At the revTPSS level, Cd4SSe2Te in Amm2 shows a formation energy of -0.5 eV per atom.

At the HSE06 hybrid DFT level, Ba3Sr2Nb4O15 in #156 shows a formation energy of -3.1 eV per atom.

At the r2SCAN meta-GGA level, V2AlN in #166 shows a formation energy of -0.8 eV per atom.

At the HSE06 hybrid DFT level, Zr2Ti3RuN6 in #12 shows a formation energy of -1.4 eV per atom.

At the HSE06 hybrid DFT level, LuTlPo2 in #166 shows a formation energy of -0.9 eV per atom.

According to MS1, Ru4Co5 in #139 (remark: doubtful: it includes the strain energy of another functional's geometry) has a formation energy of 0.1 eV per atom.

According to PET-OMat-S+D3(BJ) (machine-learned potential), SrCaNI in #166 has a formation energy of -1.4 eV per atom.

At the DFT (PBEsol) level, Fe9Al7In5 in P1 shows a formation energy of -0.1 eV per atom.

At the r2SCAN+D3(BJ) level, ordered Sn0.75Si0.25AsS in #1 shows a formation energy of -0.3 eV per atom.

At the SG4 level, Ag2CuSnS4 in #82 (remark: doubtful: it includes the strain energy of another functional's geometry) shows a formation energy of -0.2 eV per atom.

According to r2SCAN+D3(BJ), SrGeSe3 in #12 (remark: doubtful: it includes the strain energy of another functional's geometry) has a formation energy of -1.1 eV per atom.

At the HSE06 hybrid DFT level, Nb3Se4 in #176 (remark: doubtful: it includes the strain energy of another functional's geometry) shows a formation energy of -1.1 eV per atom.

According to PET-OMat-S (machine-learned potential), Ge4RuP4 in #1 has a formation energy of -0.2 eV per atom.

According to HSE06 hybrid DFT, Fr3KBr2Cl2 in #65 has a formation energy of -1.9 eV per atom.

According to r2SCAN+rVV10, Sn3Ge4Se2Te5 in Cm has a formation energy of -0.2 eV per atom.

At the DFT (PBEsol) level, Rh4CoNi5 in #12 shows a formation energy of 0.1 eV per atom.

According to PET-OMat-S (machine-learned potential), FeIrPt6 in #139 has a formation energy of -0.1 eV per atom.

At the DFT (PBEsol) level, MgNi2H3 in #64 shows a formation energy of -0.3 eV per atom.

According to MACE-MPA-0 (machine-learned potential), Cu2HfS2Se in #12 has a formation energy of -0.8 eV per atom.

At the SevenNet-l3i5+D3(BJ) (machine-learned potential) level, La4SOSe4 in Amm2 shows a formation energy of -2.3 eV per atom.

According to r2SCAN+D3(BJ), Sb6Se6Te2S in #8 has a formation energy of -0.2 eV per atom.

According to r2SCAN meta-GGA, HgGa2Te2Se2 in #1 has a formation energy of -0.5 eV per atom.

At the HSE06 hybrid DFT level, SrMgIrO6 in #149 (remark: doubtful: it includes the strain energy of another functional's geometry) shows a formation energy of -1.3 eV per atom.

At the DFT (PBEsol) level, TaPt5 in #65 shows a formation energy of -0.5 eV per atom.

According to DFT (PBEsol), In5Sb2PS3 in Pmm2 has a formation energy of -0.2 eV per atom.

According to r2SCAN meta-GGA, Mg2Pd2In3 in #12 has a formation energy of -0.5 eV per atom.

According to HSE06 hybrid DFT, Ti4IrRh in P4/mmm (remark: doubtful: it includes the strain energy of another functional's geometry) has a formation energy of -0.8 eV per atom.

According to r2SCAN meta-GGA, Mo2Ru3Ni in #156 has a formation energy of 0.1 eV per atom.

When CaSiO3 (C2/c) is measured, the formation enthalpy is -1628 kJ/mol (298 K, Kubaschewski's thermochemical tables). At the r2SCAN+rVV10 level, two-layer pseudowollastonite (CaSiO3) in C2/c (remark: doubtful: it includes the strain energy of another functional's geometry) shows a formation energy of -3.3 eV per atom.

According to PET-OMat-S (machine-learned potential), Y3Mn4Sn4 in Immm has a formation energy of -0.3 eV per atom.

At the HSE06 hybrid DFT level, Ca3MgIn in #63 (remark: doubtful: it includes the strain energy of another functional's geometry) shows a formation energy of -0.3 eV per atom.

According to r2SCAN meta-GGA, TaNb7N12 in Pm has a formation energy of -1.1 eV per atom.